DFT results

At the PBE level, ordered In$_{0.5}$Al$_{0.5}$As$_{0.5}$Sb$_{0.5}$ (space group No. 160) (external pressure of 1 GPa) shows a lattice constant a of 4.356 Å, a unit-cell parameter c of 21.23 Å, a calculated density of 4.835 g/cm³, a mean NN distance of 2.566 Å, a minimum distance from Al to its nearest neighbors of 2.466 Å and a maximum first-shell bond length around aluminum of 2.667 Å. At the PBEsol level, Gd$_{3}$La$_{3}$Ga$_{2}$O$_{10}$ (space group No. 42) shows a calculated density of 7.527 g/cm³, a mean NN distance of 2.155 Å, a lattice constant a of 9.124 Å, a b lattice parameter of 11.34 Å, a unit-cell parameter c of 10.13 Å and an average nearest-neighbor distance at the 8-coordinate Gd site of 2.452 Å. At the PBE+D3(BJ) level, In6SbAs5 (space group P3m1) (-2% uniaxial strain along [0001]) shows an atomic volume of 29.5 Å3/atom. According to HSE06@PBE, hafnium oxide (space group No. 181) (external pressure of 4 GPa) has a calculated direct gap E$_{g}$,dir of 6.304 eV. In experiments on HfO2 (monoclinic, P21/c) at ambient pressure, the smallest direct gap is 5.61 eV (powder, 300 K, diffuse reflectance). According to PBE, Nb2AsP (space group Imm2) (-1% uniaxial strain along [001]) has a lattice constant a of 3.409 Å, a b lattice parameter of 10.30 Å, a unit-cell parameter c of 11.47 Å, a calculated density of 7.213 g/cm³, a mean NN distance of 2.568 Å and a minimum distance from As to its nearest neighbors of 2.569 Å. According to HSE06, ordered LaI$_{1.5}$Br$_{1.5}$ (space group No. 174) (biaxially strained by -3% in the (11$\bar{2}$0) plane) has a calculated direct gap E$_{g}$,dir of 3.521 eV. At the PET-MAD-S 1.6 (machine-learned potential) level, Ta$_{5}$Ge$_{3}$ (space group No. 140) ((001) in-plane biaxial strain of +3.6%, no out-of-plane cell relaxation) shows a strain energy E$_{s}$ of 55.73 meV atom⁻¹ and a ⟨σ$_{∥}$⟩ (tension positive) of 14.48 GPa. At the PBEsol level, Ir2Cu (space group I4/mcm) (+1% biaxial strain in the (001) plane) shows an atomic volume of 13.6 Å3/atom.